According to r2SCAN+D3(BJ), Be substituting for Se (site 2 of 2) in ε-InSe (P-6m2) (1 in 16) (remark: doubtful) has a net spin moment of the cell of 0.222 μB and a largest spin moment on one atom of 0.057 μB.
At the DFT-PBEsol level, Fe-site Co (CoFe) in MnFe2ZnN (No. 123) (1-in-12 replacement) shows a density of states within about 0.4 eV of the Fermi level of 0.868 states/eV per atom, a spin polarisation near the Fermi level of -14.97 %, a net spin moment of the cell of 22.75 μB and a largest spin moment on one atom of 1.356 μB.
According to DFT-r2SCAN, InGaAl4Sb6 (No. 6) has a theoretical widest gap near the Fermi level of 1.007 eV and a theoretical gap between filled and empty levels of 1.007 eV.
According to DFT-r2SCAN, Rb2ZrCl6 (No. 87) has a volume of 29.7 Å³ per atom. Measurements on Rb2ZrCl6 (Fm-3m) find a volume of 29.29 Å³/atom (diffraction).